DFT results

Compound	Space group	Case	Functional	Remark	Result	experiment
Se	C2/c	-	rev-vdW-DF2	-	mean electron effective mass 0.25 m_e	-
Al4InAs4Sb	R3m	+0.5% biaxial strain in the (0001) plane	r2SCAN	-	volume 25.4 Å³/atom	-
Al6BAs7	R3m	-	r2SCAN	-	mean electron effective mass 0.12 m_e	-
SrPtNi4	P-6m2	-	PBEsol	-	density 9.623 g/cm³; mean distance to the nearest neighbour 2.531 Å; lattice constant a 5.102 Å; lattice constant c 3.961 Å; mean distance from the Ni site to its first shell of neighbours 2.495 Å	-
TiAl2	I41/amd	-	r2SCAN	-	density of states within about 0.4 eV of the Fermi level 0.417 states/eV per atom	-
TiTa3O8	I-42m	-	r²SCAN+D3(BJ)-ATM	-	net magnetic moment 0.25 μB/atom	-
Fe3Pd2Co3	P3m1	on the lattice of Co3Pd2Ge3	PBEsol	-	net magnetic moment 1.78 μB/atom	-
RhRu7	Fm-3m	-	RPA@PBEsol	doubtful: it includes the strain energy of another functional's geometry	formation energy 0.07 eV/atom	-
Na2InGaTe4	I-42m	-	PET-OMAD-S (machine-learned potential)	-	volume 35.7 Å³/atom	-
TaCo	Cmcm	-	PBEsol	-	transverse speed of sound in a polycrystal 2.573 km/s; elastic Debye temperature 357.3 K	-
Al6NiTi	C2	-2.4% uniaxial strain along [100], other dimensions held	r2SCAN	-	density of states within about 0.4 eV of the Fermi level 0.371 states/eV per atom; energy relative to the unstrained cell 5.774 meV/atom; uniaxial stress, positive in tension -5.448 GPa	-
C28H12F4N4O2S2	P-1	at 3 GPa	r²SCAN+D3(BJ)	-	volume 9.6 Å³/atom	C28H12F4N4O2S2 (P-1) at ambient pressure: volume = 11.58 Å³/atom (298 K, diffraction)